Simulation summary

Nb2S4IBr3 (space group Cm) was studied in r2SCAN+rVV10, where its average volume per atom equals 24.5 Å³/atom.

Within r²SCAN, LiPdPtBe (space group F-43m) is found to have an average volume per atom of 11.7 Å³/atom.

Within r²SCAN, Rb3F5 (space group P4/mmm) is found to have an average volume per atom of 21.3 Å³/atom.

Zr2MoCd (space group P4/mmm) was studied in r2SCAN+rVV10, where its average volume per atom equals 20.0 Å³/atom.

SmCoGe2 (space group Cmcm) was studied in r²SCAN, where its average volume per atom equals 18.0 Å³/atom.

Within r2SCAN+rVV10, Cs2NiF6 (space group Fm-3m) is found to have an average volume per atom of 18.8 Å³/atom.

Within r2SCAN+rVV10, MoInSi2 (space group P4/mmm) is found to have an average volume per atom of 16.4 Å³/atom.

Ba2CuSi2P (space group P3m1) was studied in r2SCAN+rVV10, where its average volume per atom equals 24.0 Å³/atom.

Within r2SCAN+rVV10, 2H-LiNbS2 (space group P63/mmc) is found to have an average volume per atom of 15.7 Å³/atom. As measured, LiNbS2 (P63/mmc) has a volume of 15.49 Å³/atom (diffraction).

Nd3Gd(BO3)4 (space group Pm) was studied in r²SCAN, where its average volume per atom equals 11.6 Å³/atom.

NaSbP2S6 (space group R3) was studied in r2SCANh, where its average volume per atom equals 24.5 Å³/atom.

Ca3V2O8 (space group C2/m) was studied in r²SCAN, where its average volume per atom equals 12.9 Å³/atom.

ZnAl2GeN4 (space group Pmn21) was studied in r2SCAN+rVV10, where its average volume per atom equals 10.8 Å³/atom.

Te2Cl (space group C2/m) was studied in r2SCAN+D4, where its average volume per atom equals 32.4 Å³/atom.

AuScTe (space group R-3m) was studied in r²SCAN, where its average volume per atom equals 28.3 Å³/atom.

Li2ICl (space group P3m1) was studied in r2SCAN+rVV10, where its average volume per atom equals 25.9 Å³/atom.

Within r2SCAN+rVV10, LaCl3 (space group Pm-3m) is found to have an average volume per atom of 25.7 Å³/atom.

Zn3WN4 (space group P-43m) was studied in DFT-LDA, where its average volume per atom equals 11.6 Å³/atom.

AcPa2Pt3P3 (space group P-6m2) was studied in r²SCAN, where its average volume per atom equals 20.3 Å³/atom.

BaAcNi3As3O (space group P4/nmm) was studied in r²SCAN, where its average volume per atom equals 19.5 Å³/atom.

Within r²SCAN, LiH4Cl5 (space group I-4) is found to have an average volume per atom of 19.4 Å³/atom.

ThCl2 (space group R-3m) was studied in rev-vdW-DF2, where its average volume per atom equals 25.9 Å³/atom.

TiSCl (space group Pmmn) was studied in rev-vdW-DF2, where its average volume per atom equals 19.4 Å³/atom.

KFeZnAs2 (space group I-4m2) was studied in r²SCAN, where its average volume per atom equals 22.6 Å³/atom.

Within vdW-DF3-opt2, 1T-TiS2 (space group P-3m1) is found to have an average volume per atom of 18.6 Å³/atom. Measurements on TiS2 (P-3m1) find a volume of 19.14 Å³/atom (diffraction).

Within r²SCAN, HgZnGeS4 (space group I-4) is found to have an average volume per atom of 23.3 Å³/atom.

Within r²SCAN, CuSi5P2 (space group P-4m2) is found to have an average volume per atom of 18.9 Å³/atom.

Na2BaTeCl2 (space group P-3m1) was studied in vdW-DF-cx, where its average volume per atom equals 31.7 Å³/atom.

InSbTe3 (space group P21/m) was studied in r2SCAN+rVV10, where its average volume per atom equals 32.2 Å³/atom.

Within r²SCAN, Hf3Tc2Zn (space group P-3m1) is found to have an average volume per atom of 17.4 Å³/atom.

LiCd2BrCl4 (space group P-3m1) was studied in r2SCAN+D4, where its average volume per atom equals 24.6 Å³/atom.

Within r2SCAN+rVV10, K2MgSnI6 (space group R3) is found to have an average volume per atom of 42.0 Å³/atom.